First-principles data

| formula | symmetry | system | theory | remark | result | observed |
|---|---|---|---|---|---|---|
| AlBNAs | P-6m2 | - | PBE+D3(BJ) | - | density 3.227 g/cm³; mean distance to the nearest neighbour 1.880 Å; lattice constant a 3.257 Å; lattice constant c 7.100 Å; mean distance from the Al site to its 3 nearest neighbours 1.880 Å | - |
| MgFe6Ga6 | P6/mmm | - | DFT-PBEsol | - | density 7.444 g/cm³; mean distance to the nearest neighbour 2.499 Å; lattice constant a 4.923 Å; lattice constant c 8.267 Å; mean distance from the Fe site to its 10 nearest neighbours 2.494 Å | - |
| Ga2SbI | P-6m2 | - | rev-vdW-DF2 | - | density 4.732 g/cm³; mean distance to the nearest neighbour 2.793 Å; lattice constant a 4.065 Å; lattice constant c 19.03 Å; mean distance from the I site to its 3 nearest neighbours 2.977 Å | - |
| Sr2TiNbO6 | P4/mmm | - | DFT (r2SCAN) | - | density 5.425 g/cm³; mean distance to the nearest neighbour 2.135 Å; lattice constant a 3.982 Å; lattice constant c 7.955 Å; mean distance from the Ti site to its 6 nearest neighbours 1.986 Å | - |
| Ba3HfZrSnO9 | Amm2 | - | DFT-PBE | - | density 7.040 g/cm³; mean distance to the nearest neighbour 2.267 Å; lattice constant a 4.217 Å; lattice constant b 5.935 Å; lattice constant c 17.80 Å; mean distance from the Hf site to its 6 nearest neighbours 2.104 Å | - |
| ScAu2NiO4 | P-3m1 | - | DFT-PBE | not the ground state | density 8.979 g/cm³; mean distance to the nearest neighbour 2.052 Å; lattice constant a 3.136 Å; lattice constant c 12.19 Å; mean distance from the Ni site to its 6 nearest neighbours 2.030 Å | - |
| ordered Ga0.875Al0.125P | P3m1 | - | DFT-PBEsol | - | density 3.932 g/cm³; mean distance to the nearest neighbour 2.353 Å; lattice constant a 3.836 Å; lattice constant c 25.28 Å; mean distance from the P site to its 4 nearest neighbours 2.356 Å | - |
| Zr6GaAl5 | C2/m | - | DFT-PBEsol | - | density 5.577 g/cm³; mean distance to the nearest neighbour 2.937 Å; lattice constant a 8.531 Å; lattice constant b 8.213 Å; lattice constant c 6.736 Å; β of the conventional cell 108.4 ° | - |
| spinel CuCo2S4 | - | +0.8% biaxial strain parallel to (001) | DFT-PBE | - | density 4.789 g/cm³; mean distance to the nearest neighbour 2.256 Å; shortest distance from S to its first shell of neighbours 2.253 Å; longest distance from S to its first shell of neighbours 2.275 Å; strain normal to the (001) plane -0.754 % | unstrained CuCo2S4 (carrollite, Fd-3m): density 4.84 g/cm³ |
| c-BP | - | -1.2% biaxial strain parallel to (110) | DFT-PBEsol | - | density 3.066 g/cm³; mean distance to the nearest neighbour 1.938 Å; shortest distance from B to its first shell of neighbours 1.938 Å; longest distance from B to its first shell of neighbours 1.950 Å; strain normal to the (110) plane 0.342 % | unstrained BP (cubic, F-43m): density 2.97 g/cm³ (theoretical density) |
| Al2GaAs3 | P3m1 | - | DFT-PBEsol | - | density 4.222 g/cm³; mean distance to the nearest neighbour 2.454 Å; lattice constant a 4.002 Å; lattice constant c 19.76 Å; mean distance from the Al site to its 4 nearest neighbours 2.458 Å | - |
| TaNb2C3 | I4/mmm | - | DFT-PBE | - | density 9.904 g/cm³; mean distance to the nearest neighbour 2.227 Å; lattice constant a 3.168 Å; lattice constant c 13.46 Å; mean distance from the C site to its 6 nearest neighbours 2.241 Å | - |
| ordered Sc0.5Al0.5N | C2/m | - | DFT-PBEsol | - | density 4.231 g/cm³; mean distance to the nearest neighbour 2.047 Å; lattice constant a 10.05 Å; lattice constant b 3.048 Å; lattice constant c 8.467 Å; β of the conventional cell 114.8 ° | - |
| Li2BC2 | I4/mmm | - | DFT-PBE | - | density 1.646 g/cm³; mean distance to the nearest neighbour 1.736 Å; lattice constant a 2.890 Å; lattice constant c 11.77 Å; mean distance from the Li site to its 5 nearest neighbours 2.187 Å | - |
| Ba2TiTaO6 | P4/mmm | - | DFT-PBE | - | density 7.334 g/cm³; mean distance to the nearest neighbour 2.185 Å; lattice constant a 4.075 Å; lattice constant c 8.173 Å; mean distance from the Ti site to its 6 nearest neighbours 2.048 Å | - |
| Ti2NbCN2 | I4mm | - | DFT-PBEsol | - | density 6.369 g/cm³; mean distance to the nearest neighbour 2.101 Å; lattice constant a 3.037 Å; lattice constant c 12.93 Å; mean distance from the Ti site to its 6 nearest neighbours 2.147 Å | - |
| double perovskite Cs2AgAsCl6 | - | under uniaxial strain of +2.4% in the [001] direction | DFT-PBE | - | density 3.696 g/cm³; mean distance to the nearest neighbour 2.787 Å; shortest distance from Cs to its first shell of neighbours 3.710 Å; longest distance from Cs to its first shell of neighbours 3.767 Å; mean transverse strain -0.758 % | - |
| GaMgInO4 | R3m | - | DFT-PBEsol | - | density 5.548 g/cm³; mean distance to the nearest neighbour 1.987 Å; lattice constant a 3.344 Å; lattice constant c 25.30 Å; mean distance from the Mg site to its 4 nearest neighbours 1.984 Å | - |
| Pt2Ga3 | P-3m1 | - | DFT-PBEsol | - | density 12.23 g/cm³; mean distance to the nearest neighbour 2.523 Å; lattice constant a 4.243 Å; lattice constant c 5.218 Å; mean distance from the Ga site to its first shell of neighbours 2.771 Å | a = 4.23, c = 5.18 Å (Ni2Al3 type, X-ray diffraction) |
| LiCuAsCl | Pmmn | - | DFT-PBEsol | - | density 4.003 g/cm³; mean distance to the nearest neighbour 2.362 Å; lattice constant a 3.997 Å; lattice constant b 4.671 Å; lattice constant c 8.038 Å; mean distance from the Cu site to its 7 nearest neighbours 2.616 Å | - |
| Fe3CoPdNi | P4mm | - | DFT (LDA) | - | density 9.521 g/cm³; mean distance to the nearest neighbour 2.422 Å; lattice constant a 2.933 Å; lattice constant c 7.936 Å; mean distance from the Pd site to its 14 nearest neighbours 2.700 Å | - |
| BaCu2S3 | Cmcm | - | DFT-PBEsol | - | density 5.014 g/cm³; mean distance to the nearest neighbour 2.420 Å; lattice constant a 8.559 Å; lattice constant b 10.19 Å; lattice constant c 5.477 Å; mean distance from the Cu site to its 4 nearest neighbours 2.270 Å | - |
| Mg2SSe | P3m1 | - | DFT (r2SCAN) | - | density 2.724 g/cm³; mean distance to the nearest neighbour 2.483 Å; lattice constant a 4.104 Å; lattice constant c 26.69 Å; mean distance from the Mg site to its 4 nearest neighbours 2.511 Å | - |
| PtCoGeSi | P21 | - | DFT-PBE | - | density 10.64 g/cm³; mean distance to the nearest neighbour 2.393 Å; lattice constant a 4.885 Å; lattice constant b 4.584 Å; lattice constant c 5.018 Å; β of the conventional cell 99.78 ° | - |
| Ta5TiC2N4 | Cm | - | DFT-PBE | - | density 12.23 g/cm³; mean distance to the nearest neighbour 2.088 Å; lattice constant a 10.45 Å; lattice constant b 5.872 Å; lattice constant c 5.236 Å; β of the conventional cell 119.2 ° | - |
| YSi2 | P6/mmm | - | DFT-PBEsol | - | density 4.318 g/cm³; lattice constant a 4.076 Å; lattice constant c 3.878 Å | density 4.265 g/cm³ (hexagonal, X-ray), a = 3.83, c = 4.14 Å (diffraction) |
| LaLuAl2O6 | R32 | - | DFT-PBE | - | density 7.182 g/cm³; mean distance to the nearest neighbour 1.996 Å; lattice constant a 5.350 Å; lattice constant c 12.98 Å; mean distance from the Lu site to its 3 nearest neighbours 2.239 Å | - |
| HfZr2GeO8 | C222 | - | DFT-PBEsol | - | density 5.901 g/cm³; mean distance to the nearest neighbour 1.977 Å; lattice constant a 5.514 Å; lattice constant b 10.38 Å; lattice constant c 5.524 Å; mean distance from the Ge site to its 6 nearest neighbours 1.931 Å | - |
| ordered ScTe0.5Se0.5 | P3m1 | - | rev-vdW-DF2 | - | density 5.002 g/cm³; mean distance to the nearest neighbour 2.779 Å; lattice constant a 3.904 Å; lattice constant c 22.37 Å; mean distance from the Sc site to its first shell of neighbours 2.861 Å | - |
| RuRhCo | Imm2 | - | DFT-PBE | - | density 11.31 g/cm³; mean distance to the nearest neighbour 2.582 Å; lattice constant a 2.660 Å; lattice constant b 3.678 Å; lattice constant c 7.890 Å; mean distance from the Rh site to its 12 nearest neighbours 2.636 Å | - |
| MnNi2O3 | P-3m1 | - | DFT-PBE | - | density 6.246 g/cm³; mean distance to the nearest neighbour 2.119 Å; lattice constant a 3.058 Å; lattice constant c 7.231 Å; mean distance from the Mn site to its 6 nearest neighbours 2.126 Å | - |
| Ag2PdBr4 | P4/mmm | - | DFT-PBEsol | - | density 6.133 g/cm³; mean distance to the nearest neighbour 2.593 Å; lattice constant a 6.947 Å; lattice constant c 3.601 Å; mean distance from the Ag site to its 8 nearest neighbours 3.046 Å | - |